Compound & Space group & Case & Functional & Result & experimental value \\
\hline
Zr2Co2Sn & Cmmm & (100) surface, 7.8 Å film & r²SCAN & mean nearest-neighbor separation 2.526 Å; separation of the film's two opposite outermost atomic planes 6.160 Å; minimum distance between any two atoms 2.458 Å & - \\
Ag2Cu5Al5 & P3m1 & neutral Ag vacancy (next to 9 Ag and 3 Al), 48-atom cell & r²SCAN+rVV10+SOC & density of states within about 0.4 eV of the Fermi energy 0.307 states/eV per atom & - \\
AgHf$_6$Sb$_2$ & P$\bar{6}$2m, No. 189 & (10$\bar{1}$0)-oriented surface, d$_{slab}$ = 6.7 Å & HSE & calculated bandgap energy 0.00 eV & - \\
Fe$_8$Mo$_3$Ru & P3m1, No. 156 & neutral iron vacancy (V$_\text{Fe}$) (site 4 of 4), 36 atoms per supercell, pure elements as reference & MACE-MPA-0 (machine-learned potential) & defect formation enthalpy ΔH$_f$ 1.53 eV & - \\
AsAuSn & C2, No. 5 & (100)-oriented surface, d$_{slab}$ = 6.7 Å & HSE & work function Φ 4.46 eV & - \\
BaH$_4$O$_4$P$_2$ & Ccce, No. 68 & - & DD-RSH-CAM & calculated largest spacing between adjacent energy levels near the Fermi level 8.913 eV; calculated E$_{gap}$ (HOMO-LUMO) 8.913 eV & - \\
RbSrSb & P4/nmm & (100) surface, 5.6 Å film & LDA & E$_{vac}$ − E$_{VBM}$ 2.66 eV & - \\
Co$_2$CuTi$_2$ & P4/mbm, No. 127 & - & HISS & calculated bandgap energy 0.00 eV & - \\
HgK$_2$SeTe & P2$_1$/m, No. 11 & - & LDA & calculated bandgap energy 0.59 eV & - \\
Al$_2$InN$_3$ & Cc, No. 9 & (010)-oriented surface, d$_{slab}$ = 9.7 Å & GGA-PBEsol & calculated lowest direct bandgap 1.580 eV & - \\
CuLaO$_3$ & Ama2, No. 40 & - & HSE & cell volume per atom 13.8 Å3/atom & CuLaO3 (P4/mmm): volume = 11.59 Å³/atom (diffraction) \\
tungsten diselenide (WSe$_2$) & P$\bar{6}$m2, No. 187 & substitutional molybdenum impurity at the tungsten site (Mo$_\text{W}$) (site 1 of 3), 1/12 substitution & r²SCAN & calculated largest spacing between adjacent energy levels near the Fermi level 1.179 eV; calculated E$_{gap}$ (HOMO-LUMO) 1.179 eV & WSe2 (P-6m2): optical gap = 1.67 eV (film, 1 layer, photoluminescence) \\
CaCu$_2$Ge & P6$_3$/mmc, No. 194 & (10$\bar{1}$0)-oriented surface, d$_{slab}$ = 3.6 Å & r²SCAN & work function Φ 3.28 eV & - \\
Pd4In3Al & R3 & - & GGA-PBEsol & density of states within about 0.4 eV of the Fermi energy 0.299 states/eV per atom & - \\
CoGaZr$_4$ & P4/mcc, No. 124 & (101)-oriented surface, d$_{slab}$ = 4.1 Å & r²SCAN+SOC & work function Φ 3.60 eV & - \\
InMg$_5$Zn$_2$ & Fmmm, No. 69 & neutral zinc on the indium site (Zn$_\text{In}$), 32-atom host supercell & HSE & density of states within about 0.4 eV of the Fermi energy 0.331 states/eV per atom & - \\